DFT-r2SCAN run on NiGe3 in No. 164, no spin finished: volume = 17.4 Å3/atom
DFT-r2SCAN run on InVO4 in Pmc21, no spin finished: volume = 11.9 Å3/atom; vs expt.: InVO4 (Cmcm): volume = 13.53 Å³/atom (diffraction)
r2SCAN+U+rVV10 run on Bi2FeO5 in P4/nmm finished: volume = 16.1 Å3/atom
r2SCAN+rVV10 run on Y2TiSnO6 in No. 187 finished: volume = 13.6 Å3/atom
DFT-r2SCAN run on ordered FeGa1.5Al2.5 in No. 7 finished: volume = 14.9 Å3/atom
DFT-HSE06 run on Li6ZnV3O3H6F23 in No. 146 finished: volume = 15.7 Å3/atom
DFT-r2SCAN run on Fe7CuAl14 in No. 123 finished: volume = 12.6 Å3/atom
DFT-r2SCAN run on NiIn4C2 in No. 4 finished: volume = 27.2 Å3/atom
DFT-r2SCAN run on ZrP2S6 in No. 84 finished: volume = 24.5 Å3/atom
r2SCAN+rVV10 run on Y3BiO6 in No. 29 finished: volume = 15.4 Å3/atom
DFT-r2SCAN run on Nb3CrSb8 in No. 6 finished: volume = 22.8 Å3/atom
r2SCAN+U run on CoRuO2(BO3) in No. 2 finished: volume = 9.6 Å3/atom